With r2SCAN+SOC, we obtain for In₂Ag₂S₃Se (C2, #5) a mean atomic volume of 25 Å³ per atom.

Calculations on intermetallic AgSn₂ (C2/m, #12) with mBEEF yield a mean atomic volume of 23 Å³ per atom.

Calculations on Hg3Al3Sb3SO2 (Cm) with DFT-r2SCAN yield a mean atomic volume of 27 Å³ per atom.

Calculations on Au2CuZn (P4/mmm) with MACE-MPA-0 (machine-learned potential) (remark: doubtful: it relaxed to a cell whose proportions differ from the given one's by over 8%) yield a mean atomic volume of 16 Å³ per atom.

Calculations on LiRbSO₄ (F4̄3m, #216) with MACE-MPA-0 (machine-learned potential) yield a mean atomic volume of 17 Å³ per atom. Measurements on LiRbSO4 (P21/c) find a volume of 15.01 Å³/atom (diffraction).

With PET-OMAD-S (machine-learned potential), we obtain for CaAg2In (P4/mmm) a mean atomic volume of 21 Å³ per atom.

Calculations on TaB₂F₈ (C2/m, #12) with rVV10 yield a mean atomic volume of 14 Å³ per atom.

Calculations on ZnPb₃STe₃ (Amm2, #38) with DFT (LDA) yield a mean atomic volume of 30 Å³ per atom.

Calculations on manganese platinum arsenide (Mn₃PtAs) (P4̄m2, #115) with DFT-HSE06 yield a mean atomic volume of 21 Å³ per atom.

Calculations on yttrium chromium gallium carbide (YCr₂Ga₂C) (P4/mmm, #123) with DFT-r2SCAN yield a mean atomic volume of 15 Å³ per atom.

With DFT-r2SCAN, we obtain for LiInSe2 (R-3m) a mean atomic volume of 22 Å³ per atom.

Calculations on intermetallic SrMgGa₃ (I4̄m2, #119) with SevenNet-0 (machine-learned potential) yield a mean atomic volume of 23 Å³ per atom.